Simulation summary

[DFT (PBEsol)] Cr3Si-type Nb3Sb, (001) biaxial strain, ε = -1.6%: E(ε) − E(0) = 11.60 meV atom⁻¹, mean in-plane stress (negative in compression) = -6.282 GPa
[DFT (PBE)] Y2Ni3SbCl (R3m): calculated density = 6.390 g/cm³, mean nearest-neighbour distance = 2.512 Å, lattice constant a = 5.543 Å, average nearest-neighbor distance at the 3-coordinate Sb site = 2.506 Å
[DFT (PBEsol)] Ga5P2As2Sb (Cm): ΔHf = -0.29 eV atom⁻¹
[DFT (LDA)] Fe3Co (Cmmm), +3% uniaxial strain along [010]: calculated VBM–CBM gap = 0.00 eV
[MACE-MPA-0 (machine-learned potential)] W6RuPt (P4/mmm): stiffness matrix element C44 = 51.04 GPa, Poisson's ratio (Voigt–Reuss–Hill average) = 0.431, longitudinal acoustic velocity (polycrystalline average) = 4.182 km s⁻¹, polycrystalline shear wave velocity = 1.459 km s⁻¹, Debye temperature from elastic constants = 197.5 K
[DFT (PBE)] SnSeTe, atomically thin sheet (remark: without LO-TO splitting): maximum zone-center phonon frequency (no LO-TO splitting) = 220 cm⁻¹
[Tersoff (force field)] SiGe11 (P3m1), +1.5% axial strain in the [11-20] direction: E(ε) − E(0) = 2.249 meV atom⁻¹, tension-positive uniaxial stress = 2.143 GPa
[LAK] TiReS2Se2 (P-6m2), (0001) biaxial strain, ε = -2.25% (remark: doubtful): maximum atom-resolved spin moment = 0.768 Bohr magnetons
[DFT (PBE)] ordered Mg0.5Zn0.5O (P3m1), P3m1 atomic arrangement with 38% mixed pairs: lattice constant a = 3.299 Å, unit-cell edge length c = 20.85 Å, calculated density = 4.113 g/cm³, mean nearest-neighbour distance = 1.996 Å
[WC] In2AlP2Sb (Imm2), (001) biaxial strain, ε = -3%: volume = 26.1 Å³/atom
[DFT (PBE)] YLuO3 (Pm-3m): calculated density = 7.092 g/cm³, mean nearest-neighbour distance = 2.263 Å, lattice constant a = 4.180 Å, average nearest-neighbor distance at the 6-coordinate Lu site = 2.090 Å
[DFT (PBEsol)] ordered Sn0.25Si0.75 (R3m), -1.5% axial strain in the [0001] direction (remark: without LO-TO splitting): maximum zone-center phonon frequency (no LO-TO splitting) = 475 cm⁻¹
[DFT (LDA)] Zr2CO (R-3m): volume = 12.0 Å³/atom
[DFT (PBE)] Cr3GaO (Pm-3m): calculated VBM–CBM gap = 0.00 eV
[PET-OMat-S (machine-learned potential)] In4PAs2Sb (Pmm2) (remark: without LO-TO splitting): maximum zone-center phonon frequency (no LO-TO splitting) = 285 cm⁻¹
[DFT (PBE)] vacancy-ordered double perovskite Cs2ZrCl6: volume = 34.4 Å³/atom [experiment: volume 31.31 Å³/atom (diffraction)]
[HSE06@PBE] ordered Sn0.5Ge0.5O2 (Cmmm), shear strain of +1.8% between the [001] and [010] directions: calculated VBM–CBM gap = 2.76 eV
[DFT (PBE)] Li2MnV3O8 (P63mc), shear strain of +3% between the [1-100] and [0001] directions: maximum atom-resolved spin moment = 3.610 Bohr magnetons, E(ε) − E(0) = 0.568 meV atom⁻¹, shear stress = 0.612 GPa
[DFT (r2SCAN)] BaCuF4 (Cmc21), +2% axial strain in the [100] direction: DOS within ~0.4 eV of EF = 0.309 states/eV per atom
[DFT (r2SCAN)] ZnSeO4 (F-43m) (remark: doubtful): DOS within ~0.2 eV of EF = 0.327 states/eV per atom
[DFT (PBE)] RuSi2 (Fm-3m): N(EF) = 0.909 states/eV per atom
[WC] ZrTiNi2Si4 (Pm), (010) biaxial strain, ε = +4.5%: DOS within ~0.2 eV of EF = 0.364 states/eV per atom
[DFT (PBEsol)] Ru4GeSi3 (R3), -1% biaxial strain in the (0001) plane: εzz (z normal to the (0001) plane) = 0.677 %
[rigid-ion Morse (force field)] MnO (R-3m), (0001) biaxial strain, ε = -0.5%: volume = 10.9 Å³/atom [experiment: unstrained MnO (Fm-3m): volume 10.98 Å³/atom (diffraction)]